{"compound": "Sn2GeSTe2", "space_group": "P3m1, trigonal", "system": "neutral antisite Te on the Ge sublattice (Te_{Ge}), 24-atom cell, from the pure elements", "method": "PET-OMat-S (machine-learned potential)", "formation energy E_f [eV]": 1.0}
{"compound": "Si7C", "space_group": "P-43m, cubic", "system": "F-for-C substitution (F_{C}), 1 in 4", "method": "DFT-LDA", "density of states within about 0.4 eV of the Fermi energy [states/eV per atom]": 0.181}
{"compound": "Zn3MgO4", "space_group": "Cm, monoclinic", "method": "DFT (r2SCAN)", "calculated bandgap [eV]": 1.8, "measured": "Zn3MgO4 (alloy, P63mc): band gap = 3.83 eV (film, optical absorption)"}
{"compound": "Cd2Zn3S3Te2", "space_group": "R3m", "system": "Sb substituting for Te (site 2 of 2), 1 in 8", "method": "DFT (PBEsol)", "substitution energy E_sub [eV]": 1.3}
{"compound": "vacancy-ordered double perovskite K2TiCl6", "space_group": "Fm-3m", "method": "DFT (r2SCAN)", "formation energy per atom [eV atom⁻¹]": -2.1, "measured": "formation enthalpy = -2.028 eV/atom (powder, 298.15 K, National Bureau of Standards evaluation of thermochemical measurements)"}
{"compound": "Pt3IrMo4", "space_group": "Pmm2, orthorhombic", "system": "Ta-for-Mo substitution (Ta_{Mo}) (site 4 of 4), 12.5% Ta", "method": "DFT (PBE)", "remark": "doubtful: the average over energy may be far from the value at the Fermi level itself, and can even change the other way", "density of states within about 0.4 eV of the Fermi energy [states/eV per atom]": 0.606}
{"compound": "In2SbBi", "space_group": "P21/m", "system": "(010) surface, 4.8 Å film", "method": "DFT (PBE)", "remark": "doubtful: it includes the strain energy of another functional's geometry", "surface formation energy [J/m2]": 0.2}
{"compound": "Mg2K2SbAs", "space_group": "Imma, orthorhombic", "method": "DFT (r2SCAN)", "calculated bandgap [eV]": 1.8}
{"compound": "InSc3Y2N6", "space_group": "C2/m, monoclinic", "method": "PET-OMat-S (machine-learned potential)", "incompressibility [GPa]": 171}
{"compound": "wurtzite GaP", "space_group": "P63mc", "system": "(11-20) surface, 5.8 Å film", "method": "DFT (PBE)", "E_vac − E_VBM [eV]": 5.7, "measured": "GaP (F-43m): ionisation energy = 6.01 eV"}
{"compound": "Mg3CdSeS3", "space_group": "Pmm2, orthorhombic", "method": "DFT (PBEsol)", "density [g/cc]": 3.134, "mean nearest-neighbour distance [angstrom]": 2.473, "lattice parameter along the a axis [angstrom]": 4.079, "b-axis lattice constant [angstrom]": 8.164, "c-axis lattice parameter [angstrom]": 5.734, "mean interatomic distance between sulfur and its 4 nearest neighbouring atoms [angstrom]": 2.466}
{"compound": "Si2GeSn", "space_group": "P3m1, trigonal", "method": "HSEsol", "calculated bandgap [eV]": 0.3}